Benchmark for CeNi12B6 (Cmc21)

Volume. In the lab it is 10.35 Å³/atom (diffraction). Calculations give 10.06 Å³/atom with DFT-r2SCAN.